Simulation summary

crystal	symmetry	case	functional	theoretical energy band gap [eV]	experimental value
Heusler Co2GaMn	-	8 GPa	DFT (PBE)	0.00	Co2GaMn (Fm-3m) at ambient pressure: band gap = 0 eV (a metal, no gap)
rutile-type F2Fe	-	+2% biaxial strain parallel to (001), zero out-of-plane strain	HSE06 hybrid DFT	3.65	-
HfS8Zr3	P-4m2	-	HSE06@PBE	1.74	-
TaW3	P2/m	-	revTPSS	0.00	-
CuPt-ordered AsIn2P	-	-	PBEsol+D3	0.00	-
Mg3O4Zn	Pm-3m	[001], [110] shear strain component = +3.6%	GW (G0W0@PBE)	4.21	-
AgF4Sc	R-3m	-	optB88-vdW	2.42	-
BaHf2O6Sr	Fm-3m	-0.5% biaxial strain parallel to (111)	r2SCAN meta-GGA	4.14	-